{"compound": "Na2SO3", "space_group": "P-3", "method": "revPBE", "volume [Å³/atom]": 15, "expt.": "volume 13.10 Å³/atom (diffraction)"}
{"compound": "Ag1 I2 O8 V1", "space_group": "Pccn, #56", "method": "revPBE+D3", "volume [Å³/atom]": 14}
{"compound": "scheelite-type strontium molybdate(VI)", "space_group": "I41/a, #88", "method": "optB86b-vdW", "formation energy [eV/atom]": -2.7, "expt.": "formation enthalpy -370 kcal/mol (298 K)"}
{"compound": "hcp zinc metal", "space_group": "P63/mmc, #194", "method": "LAK", "remark": "the same as without the splitting, since it has no polar mode", "highest phonon at Γ with LO-TO splitting [cm⁻¹]": 172}
{"compound": "Fe1 La4 Sb2 Se10", "space_group": "Pbcm, #57", "method": "PBEsol", "remark": "in its own antiferromagnetic order", "net magnetic moment [μB/atom]": 0.0}
{"compound": "A15 Mo3Si", "space_group": "Pm-3n", "method": "PBEsol", "bulk modulus [GPa]": 269}
{"compound": "Ca3 O9 Si2 Zr1", "space_group": "P21/c, #14", "method": "PBE", "remark": "of the electrons alone, at long wavelengths", "refractive index": 1.82, "birefringence": 0.0312, "expt.": "refractive index 1.67 (baghdadite, single crystal, at 589 nm, greatest principal value, natural, about 11% Ti on Zr site)"}
{"compound": "AuCl3 (auric chloride)", "space_group": "P21/c, #14", "method": "HSE06", "calculated least direct gap [eV]": 2.85}
{"compound": "V2GeC MAX phase", "method": "revTPSS", "volume [Å³/atom]": 12}
{"compound": "LuCd4O(BO3)3", "space_group": "Cm", "system": "on the r2SCAN structure", "method": "DD-RSH-CAM with spin-orbit coupling", "calculated band gap [eV]": 5.3}
{"compound": "Eu1 Ge3 Ir1", "space_group": "I4mm, #107", "method": "r²SCAN+D3", "formation energy [eV/atom]": -0.7}
{"compound": "α-gallium monotelluride", "method": "optB86b-vdW", "lattice constant a [Å]": 17.415, "lattice constant b [Å]": 4.124, "lattice constant c [Å]": 10.494, "cell angle β [degrees]": 103.74, "expt.": "a = 17.404, b = 4.077, c = 10.456 Å (on the paper's own axes)"}
{"compound": "Rb2CuCl4 (rubidium tetrachlorocuprate(II))", "space_group": "Cmce, #64", "method": "B3LYP", "net magnetic moment [μB/atom]": 0.1}
{"compound": "spinel zinc thiochromite", "method": "r²SCAN0", "calculated least direct gap [eV]": 2.86}
{"compound": "A15 Nb3Sn", "space_group": "Pm-3n", "method": "r2SCAN", "cohesive energy [eV per atom]": 5.83}
{"compound": "LaNiC2 (lanthanum nickel dicarbide)", "space_group": "Amm2, #38", "method": "MS2", "volume [Å³/atom]": 14}